Formula, Space group, Case, Theory, Remark, Result, experiment
Y-Ru-In compound Y3Ru2In, Cmcm, (110)-oriented surface, RPBE, "on (110), nearest to Y", barrier to splitting gaseous N2 in RPBE 0.05 eV, -
Sc2BO2, R-3m, -, r²SCAN, -, net magnetic moment 0.0 μB/atom, -
strontium nickelate (SrNiO3), Pnma, -, HSE06, -, calculated least direct gap 3.34 eV, -
tetragonal lanthanum vanadate, -, "neutral missing O atom, O-rich", r²SCAN, -, formation energy 5.7 eV, -
Hf-Hg compound Hf2Hg, P6_3/mmc, (10-11)-oriented surface, r²SCAN, -, surface energy 1.4 J/m2, -
TiNbWPb, I4/mmm, -, r²SCAN, -, energy above competing phases 85 meV/atom, -
Ag2VO2(PO4), C2/m, -, r²SCAN, -, depth of the self-trapped electron's level 1.15 eV; electron self-trapping energy 0.51 eV, -
Sc2NiBi2, R3m, (01-18) surface, RPBE, relaxed again to a volume 12% larger than its try's, adsorption energy of H by RPBE -0.35 eV, -
zinc palladium oxide Zn4PdO6, C2/m, -, HSE06, -, volume 11 Å³/atom, -
zinc platinum oxide Zn2PtO4, Cmm2, -, HSE06, -, calculated band gap 2.6 eV, -
dinickel boride (Ni2B), Fm-3m, -, r²SCAN, -, formation energy -0.2 eV/atom, "Ni2B (tetragonal, I4/mcm): formation enthalpy = -63.8 kJ/mol (298 K)"
Pd2Ag4Sn, Cmmm, -, r2SCAN+rVV10, -, shear modulus 36 GPa; Young's modulus 98 GPa, -
nickel zinc germanide Ni4Zn3Ge, Im-3m, -, r²SCAN, -, shear modulus 38 GPa; Young's modulus 107 GPa, -
potassium copper vanadium selenide K2CuVSe4, Fddd, (001)-oriented surface, r2SCAN+rVV10, -, surface energy 0.2 J/m2, -
ordered Mg0.75Hg0.25SO4, P-4m2, -, "r2SCAN+U, scaled to measurement", -, energy of Mn²⁺'s emission from r2SCAN+U 2.64 eV, -
ZrTi3C2, P-3m1, -, r²SCAN, -, bulk modulus 133 GPa, -
titanium tin oxide TiSnO4, Pmma, -, r2SCAN+U, -, density 5.07 g/cm³; energy above competing phases 67 meV/atom, -
ThSi, Pnma, -, r2SCAN+rVV10, -, volume 24 Å³/atom, volume = 24.08 Å³/atom (diffraction)
Hf2TaSi2, P4/mbm, -, r²SCAN, -, volume 17 Å³/atom, -
scandium hafnium molybdenum nitride Sc2Hf3MoN6, C2/m, -, r²SCAN, -, density 9.92 g/cm³; energy above competing phases 4 meV/atom; cohesive energy 6.96 eV/atom; states at Fermi level 0.02 per eV per atom, -
ordered Li4Sr1.5Ca1.5Si2N6, P2, -, HSE06, -, calculated band gap 3.4 eV, -
palladium boride Pd3B, Pnma, -, r²SCAN, -, bulk modulus 192 GPa, -
PbMg2O4, Fd-3m, start: r²SCAN, GW (G₀W₀@r2SCAN), -, calculated band gap 2.6 eV, -
kagome CsTi3Bi5, -, -, r2SCAN+rVV10, -, formation energy -0.4 eV/atom, -